Simulation summary

CaMgPd₂Si₂ [P-3m1], uniaxial strain ε = +0.5% along [11-20] by r²SCAN -> volume 18.3 Å³ per atom
CrRh2In [I4/mmm] by GGA-PBEsol -> density 10.54 g/cm³, mean distance to the nearest neighbour 2.701 Å, lattice constant a 4.059 Å, lattice constant c 7.129 Å, mean distance from the In site to its 12 nearest neighbours 2.757 Å
Cd₂ZnTe₃ [Immm] by DFT-LDA (remark: doubtful: it includes the strain energy of another functional's geometry) -> formation energy -0.15 eV per atom
CaCuBi [F-43m] by PET-OMat-S (machine-learned potential) -> shear modulus (Hill average) 27.27 GPa, Young's modulus (Hill average) 69.40 GPa, energy relative to the P63/mmc structure -15.40 meV/atom, Poisson's ratio (Hill average) 0.273, longitudinal speed of sound in a polycrystal 3.557 km/s, transverse speed of sound in a polycrystal 1.989 km/s
SnSb₃ [R-3m], uniaxial strain ε = -2% along [11-20] by r²SCAN -> mean transverse strain 0.738 %
Hf₂ZrS₃Te₃ [P3m1] by r2SCAN+rVV10 -> lattice constant a 3.788 Å, lattice constant c 19.15 Å, density 6.472 g/cm³, mean distance to the nearest neighbour 2.699 Å
Nb₂Rh₂GaBi [I-42d] by HSE12s -> elastic Debye temperature 334.1 K
C6FI2N3O6 [C2], at 2 GPa by r2SCAN+D3(BJ) -> volume 14.2 Å³ per atom
LaCoO₃ (lanthanum cobaltite) [Imma] by MACE-MPA-0 (machine-learned potential) -> volume 12.0 Å³ per atom [measured: LaCoO3 (Pm-3m): volume 11.15 Å³/atom (diffraction)]
NbPt₂SSe₅ [P3m1] by rev-vdW-DF2 -> density of states within about 0.2 eV of the Fermi level 0.326 states/eV per atom
Sc2SbSe [R-3m] by GGA-PBEsol -> bulk modulus 79 GPa
Hf₅Fe₄Ga [P4/mmm] by MACE-MPA-0 (machine-learned potential) -> elastic constant C44 60.13 GPa, Poisson's ratio (Hill average) 0.304, longitudinal speed of sound in a polycrystal 4.119 km/s, transverse speed of sound in a polycrystal 2.186 km/s, elastic Debye temperature 288.3 K
EuAuP [I-4m2] by GGA-PBEsol -> transverse speed of sound in a polycrystal 1.903 km/s, elastic Debye temperature 228.8 K
Li8SnGeO8 [Amm2], +3% shear strain between [010] and [001] by GGA-PBEsol -> onset of strong absorption (10 per μm) 3.922 eV, reflectance at 589 nm 9.556 %, refractive index at 589 nm 1.895, extinction coefficient at 589 nm 0.000, refractive index at 193 nm 2.142, extinction coefficient at 193 nm 0.493
Be₃HgS₄ [P-43m] by DFT-LDA -> formation energy -0.88 eV per atom
TlPbI₃ (thallium lead iodide) [Pnma] by GGA-PBEsol -> formation energy -0.80 eV per atom
HfPtGe [Pnma] by sX-LDA -> theoretical band gap 0.00 eV
Ca₃Mg₃In₂Ga [P-62m] by PET-OMAD-S (machine-learned potential) -> formation energy -0.37 eV per atom
BeCd₃S₄ [I-42m], uniaxial strain ε = -1% along [110] by r²SCAN -> volume 22.0 Å³ per atom
Mo3SSe5 [Cm], +0.75% biaxial strain in the (001) plane by r2SCAN+D3(BJ) (remark: doubtful) -> mean electron effective mass 0.64 electron masses
CrRu2Ir6 [C2/m] by GGA-PBEsol -> elastic Debye temperature 448.4 K
PdAuSb₂ [P-3m1] by r²SCAN -> formation energy -0.24 eV per atom
SrLa₂TiO₆ [R-3] by GGA-PBEsol -> static dielectric constant 39.4
InAl6P7 [R3m] by GGA-PBEsol -> theoretical smallest direct gap 1.956 eV
Al₅WCo₄ [P4/mmm] by GGA-PBEsol -> volume 12.0 Å³ per atom
La₂IrO₅ [I4/m], 10 GPa by SOGGA -> density of states within about 0.4 eV of the Fermi level 0.542 states/eV per atom
alpha-PbO2-type magnesium hydride by PET-OMat-S (machine-learned potential) -> bulk modulus 47 GPa [measured: bulk modulus 44 GPa (295 K)]
NaNbI₅Cl [P1] by evGW0@r2SCAN -> theoretical smallest direct gap 1.790 eV
Cr₂MoSe₄Te₂ [P3m1] by HSEsol (remark: not the ground state; doubtful) -> theoretical band gap 0.00 eV
monoclinic aluminum niobate, uniaxial strain ε = +0.75% along [010] by r²SCAN -> volume 11.8 Å³ per atom
cubic scandium dodecaboride, 6 GPa by HSE -> theoretical band gap 0.00 eV [measured: ScB12 (phase not stated) at ambient pressure: band gap 0 eV (a metal, no gap)]
Cu₂Cr₃NbS₈ [R-3m] by DFT-LDA (remark: doubtful: it includes the strain energy of another functional's geometry) -> formation energy -0.71 eV per atom